Simulation summary

GaCsTe₂ in C2, No. 5 was studied in TASK, where its calculated band gap equals 2.59 eV.

ordered Hg₀.₅Zn₀.₅SnP₂ in I4̄, No. 82 was studied in PET-OMAD-S (machine-learned potential), where its volume equals 23.6 A^3/atom.

Within DFT (PBEsol), B2NP in Pmn21 is found to have a lowest zone-center optical phonon frequency (negative if imaginary) of 206.1 cm-1.

AuAgCs₆O₂ in P6̄m2, No. 187 was studied in hybrid DFT (HSE06), where its heat of formation equals -0.63 eV per atom.

Within DFT (r2SCAN), ScAl5N6 in P3m1 is found to have an average electron effective mass of 1.01 m_0.

Within DFT-LDA, Sr₂KO₆I in R3̄, No. 148 is found to have a volume of 14.9 A^3/atom.

Within DFT (r2SCAN), GaIn₂Ru₆Nb₃ in Immm, No. 71 is found to have a heat of formation of -0.44 eV per atom.

Within DFT (PBEsol), Mg2CdZnO4 in P-4m2 (at 4 GPa) is found to have a lowest zone-center optical phonon frequency (negative if imaginary) of 72.07 cm-1, an isotropic average of the lattice thermal conductivity tensor at 300 K of 19.07 W/m·K, a phonon thermal conductivity perpendicular to the c-axis at 300 K of 24.32 W/m·K, a κL,c(300 K) of 8.551 W/m·K and a lattice thermal conductivity (κxx + κyy + κzz)/3 at 300 K with one isotope per element of 20.16 W/m·K.

Within DFT (r2SCAN), PdPt7Ge2 in Cm is found to have an average nearest-neighbor distance around Pd (CN = 2) of 2.490 Å and an average nearest-neighbor distance around Pt (CN = 2) of 2.507 Å.

calcium indium oxide in Fd3̄m, No. 227 (fixed CaY₂O₄ cell) was studied in MS0, where its calculated band gap equals 1.96 eV. Experiment gives unstrained CaIn2O4 (Pnma) a band gap of 3.2 eV (powder, approximate, RuO2-loaded photocatalyst).

Within DFT-LDA, ordered Ga₂Se₂.₅S₀.₅ in Cm, No. 8 is found to have a calculated band gap of 0.45 eV.

CuFe₃ in P6₃/mmc, No. 194 was studied in SevenNet-l3i5 (machine-learned potential) (remark: without LO-TO splitting), where its highest Γ-point phonon frequency equals 244 cm-1.

KBrCl2 in R-3m was studied in DFT (PBEsol), where its volume equals 39.6 A^3/atom.

ZrTiV4Mo6 in C2/m was studied in DFT (r2SCAN), where its a-axis length equals 9.021 Å, its lattice constant b equals 6.218 Å, its lattice constant c equals 6.889 Å, its mass per unit volume equals 8.359 g/cm^3, its average nearest-neighbor distance equals 2.608 Å and its cell angle beta (conventional cell) equals 109.2 degrees.

Zn₂Ca in Imma, No. 74 was studied in MACE-MPA-0 (machine-learned potential), where its heat of formation equals -0.30 eV per atom. Experiment gives it a formation enthalpy of -22.5 kcal/mol (298 K).

V₄NbHf in F4̄3m, No. 216 was studied in DFT (PBEsol), where its bulk modulus B equals 178 GPa.

Within DFT (PBEsol), ordered PtI₀.₇₅Br₁.₂₅ in P1, No. 1 is found to have a volume of 29.4 A^3/atom.

Within SCAN, SnPbSeTe in P2/m, No. 10 is found to have a volume of 30.5 A^3/atom.

Sc₆TeS₁₂ in R3̄, No. 148 was studied in DFT (r2SCAN), where its heat of formation equals -1.61 eV per atom.

Within PET-MAD-S 1.6+D3(BJ) (machine-learned potential), ordered In₀.₅Al₀.₅Sb in P4̄m2, No. 115 (-0.8% (001) biaxial strain) is found to have a lowest zone-center optical phonon frequency (negative if imaginary) of 37.08 cm-1.

Within DFT (r2SCAN), Si₂Ge₃C in Imm2, No. 44 (+0.5% (001) biaxial strain) (remark: without LO-TO splitting) is found to have a highest Γ-point phonon frequency of 647 cm-1.

Within OFR2, Ag2RuBr6 in Fm-3m (on the lattice of K2RuBr6) is found to have a net magnetic moment μ of 0.22 μB per atom.

Within mBEEF, CaYS2 in P63/mmc is found to have a volume of 22.5 A^3/atom.

In₃GaN₃As in P3m1, No. 156 was studied in hybrid DFT (HSE06), where its calculated band gap equals 0.00 eV.

Within GW (G₀W₀@HSE06), wurtzite gallium monophosphide in P6₃mc, No. 186 (biaxially strained by -2.25% in the (112̄0) plane, cell otherwise fixed) is found to have a calculated direct gap Eg,dir of 2.478 eV. In the lab, GaP (P63mc) shows a band gap of 2.19 eV (nanostructure, film, 10 K, photoluminescence excitation).

Within OFR2, YSc₅O₉ in P31m, No. 157 is found to have a volume of 11.3 A^3/atom.

o-hafnium(IV) oxide in Pca2₁, No. 29 was studied in hybrid DFT (HSE06), where its calculated direct gap Eg,dir equals 6.298 eV. Measurements on HfO2 (monoclinic, P21/c) find a smallest direct gap of 5.61 eV (powder, 300 K, diffuse reflectance).

AlGaSnI6 in R3 was studied in SCAN+rVV10, where its volume equals 40.6 A^3/atom.

Within DFT (PBEsol), Sc₂S in P4/nmm, No. 129 (remark: without LO-TO splitting) is found to have a highest Γ-point phonon frequency of 370 cm-1.

Within r2SCAN+D3(BJ)-ATM, Ba2ScNaO4 in P4/mmm is found to have a lowest zone-center optical phonon frequency (negative if imaginary) of 73.26 cm-1.

Within DFT (r2SCAN), Y2AlGaN4 in C2/m is found to have a heat of formation of -1.20 eV per atom.

ordered Mg₀.₅Zn₀.₅S₀.₂₅Se₀.₇₅ in P3m1, No. 156 (+2% axial strain along [112̄0] at fixed cross-section) was studied in r2SCAN+D3(BJ)-ATM, where its strain energy Es equals 2.563 meV per atom and its σ (uniaxial, tension positive) equals 1.730 GPa.